Simulation summary

Ta5VC6 [P-3m1], -1.5% uniaxial strain along [11-20]
functional: PET-OMat-S (machine-learned potential)
V/N: 10.8 Å³ per atom

W4MoN5 [Amm2]
functional: CHGNet 0.3.0 (machine-learned potential)
V/N: 10.4 Å³ per atom

RbPbI₂Br [P4/mmm], at 2 GPa
functional: SCAN
V/N: 43.0 Å³ per atom

In₃GaSe₃S [P3m1], +2.4% biaxial strain in the (0001) plane
functional: r2SCAN+rVV10
V/N: 28.2 Å³ per atom

Si2GeO6 [C2]
functional: vdW-DF2
V/N: 13.2 Å³ per atom

bronze-phase titanium dioxide
functional: rigid-ion Morse (force field)
remark: doubtful: it relaxed to a cell whose proportions differ from the given one's by over 8%
V/N: 12.2 Å³ per atom
measured: TiO2 (P42/mnm): volume = 10.41 Å³/atom (diffraction)

Ba2CuTlO5 [P4/mmm]
functional: MACE-MPA-0 (machine-learned potential)
V/N: 16.1 Å³ per atom
measured: volume = 15.71 Å³/atom (diffraction)

TaNb₃Se₆ [Pm]
functional: PBE
V/N: 20.6 Å³ per atom

SiGeO₄ [Pmn2₁]
functional: PBE
V/N: 8.9 Å³ per atom

Zr₃Ge₃N₈ [R3]
functional: SevenNet-0 (machine-learned potential)
V/N: 14.0 Å³ per atom

LiLaBi₂ [P4/nmm], -0.75% uniaxial strain along [110]
functional: r2SCAN
V/N: 28.6 Å³ per atom

TiGeSiO₆ [P2], -3% uniaxial strain along [010]
functional: rigid-ion Morse (force field)
V/N: 16.5 Å³ per atom

VMn2Al [P42/mmc]
functional: MACE-MPA-0 (machine-learned potential)
V/N: 12.4 Å³ per atom

PbSn₂C₃ [P3m1], -2% uniaxial strain along [0001]
functional: SevenNet-0 (machine-learned potential)
V/N: 16.9 Å³ per atom

Ag2PbSnS4 [C2/m]
functional: r2SCAN
V/N: 21.1 Å³ per atom

chromium(III) sulfide [R3̄]
functional: MACE-MPA-0 (machine-learned potential)
V/N: 18.0 Å³ per atom

CaCu5-type lanthanum pentanickel
functional: PBEsol
V/N: 13.7 Å³ per atom
measured: volume = 14.42 Å³/atom (diffraction)

cadmium chloride [R3̄m], +0.75% biaxial strain in the (0001) plane
functional: rev-vdW-DF2
V/N: 25.1 Å³ per atom
measured: unstrained CdCl2 (R-3m): volume = 24.94 Å³/atom (diffraction)

Ga₂SeS [P6̄m2], -1.6% uniaxial strain along [1-100]
functional: MACE-MPA-0+D3(BJ) (machine-learned potential)
V/N: 23.3 Å³ per atom

ReMoS₂Te₂ [P3m1], -1% biaxial strain in the (0001) plane
functional: optB88-vdW
V/N: 21.3 Å³ per atom

KLiNb₂Se₄ [P3̄m1], +3% uniaxial strain along [11-20]
functional: SevenNet-0 (machine-learned potential)
V/N: 21.1 Å³ per atom

Mn₂AlAs₃ [P6̄m2], at 3 GPa
functional: MACE-MPA-0 (machine-learned potential)
V/N: 16.1 Å³ per atom

Cd₃Se₂Te [P3̄m1]
functional: PET-OMat-S (machine-learned potential)
V/N: 25.4 Å³ per atom

NbW₂MoSi₈ [Cmmm], -3% biaxial strain in the (100) plane
functional: PET-OMat-S (machine-learned potential)
V/N: 13.2 Å³ per atom

WNb2Mo3Co7 [R3m], +1.5% biaxial strain in the (11-20) plane
functional: PBEsol
V/N: 12.8 Å³ per atom

Cr6AlSi [Pm-3]
functional: SevenNet-l3i5 (machine-learned potential)
V/N: 11.8 Å³ per atom

MnCoB₈ [P2/m], -1.5% biaxial strain in the (001) plane
functional: PBE
V/N: 7.1 Å³ per atom

WTa₅N₆ [C2/m]
functional: MACE-MPA-0 (machine-learned potential)
V/N: 10.7 Å³ per atom

TiNbRu₄Al₂ [R3̄m], -0.5% biaxial strain in the (0001) plane
functional: r2SCAN
V/N: 14.1 Å³ per atom

wurtzite SiGe [P63mc]
functional: SCAN
V/N: 21.3 Å³ per atom

Pd₆GeSi₂ [P6̄], +3% biaxial strain in the (0001) plane
functional: PBE
V/N: 14.9 Å³ per atom

B₁₂GeC₂ [Cm], -2.4% uniaxial strain along [001]
functional: PBEsol
V/N: 7.9 Å³ per atom